Computed values

Calculations on Y₃ScO₆ in #148 (+2.25% biaxial strain in the (10-10) plane, other dimensions held) with DD-r2SCANH yield a computed lowest direct bandgap of 6.886 eV.
Calculations on Mg₂FeH₆ in #225 with DFT (LDA) yield a volume per atom of 6.9 A^3/atom. Experimentally, Mg2FeH6 (Fm-3m) has a volume of 7.38 Å³/atom (diffraction).
Calculations on Ba8LaYO10 in P4 with DFT-r2SCAN yield a near-Fermi-level density of states (DOS, window half-width ≈ 0.4 eV) of 0.215 states/eV per atom.
With PET-MAD-S 1.6+D3(BJ) (machine-learned potential), we obtain for Ba2TiSnO6 in P4/mmm (on the lattice of Ba2ZrSnO6) a bulk modulus B0 of 118 GPa.
Calculations on WMnFeGa in #216 with PBEsol+SOC yield a computed bandgap energy of 0.00 eV.
Calculations on ordered GaTeCl₀.₅Br₀.₅ in #8 with rVV10 yield a volume per atom of 32.1 A^3/atom.
With DFT-r2SCAN, we obtain for C2H4FNS in P-1 (remark: doubtful: it includes the strain energy of another functional's geometry) a formation energy from the elements of -0.40 eV per atom.
With DFT-PBEsol, we obtain for Ta₂CoCu in #139 a softest optical mode frequency at q = 0 (negative if unstable) of 90.79 cm-1.
With PET-OMAD-S (machine-learned potential), we obtain for Y₂Mn₂Ga₂B in #12 (-0.5% biaxial strain in the (100) plane) a volume per atom of 16.2 A^3/atom.
Calculations on K₂TeCl₄Br₂ in #139 with optB88-vdW yield a softest optical mode frequency at q = 0 (negative if unstable) of -57.44 cm-1.
Calculations on ordered Ge₀.₅Sn₀.₅TiC in #119 (on the lattice of GeSi2C2Sn) with DFT-PBEsol yield a computed bandgap energy of 0.00 eV.
Calculations on Ga₂BPAs₂ in #44 (+3% biaxial strain in the (001) plane) with PET-OMat-S (machine-learned potential) yield a volume per atom of 19.8 A^3/atom.
With WC, we obtain for VC in #194 (started as wurtzite) (remark: doubtful: it includes the strain energy of another functional's geometry) an energy relative to the Cmcm phase of -302.1 meV atom⁻¹.
Calculations on Cs₂Hg₂Se₃ in #12 with GW (G0W0 from r2SCAN) yield a computed lowest direct bandgap of 1.278 eV.
With rev-vdW-DF2, we obtain for SnHfWS6 in P3m1 a formation energy from the elements of -0.90 eV per atom.
Calculations on InAl₃BN₅ in #160 with TASK yield a directional harmonic mean hole mass ⟨1/mh*⟩⁻¹ of 0.734 mₑ.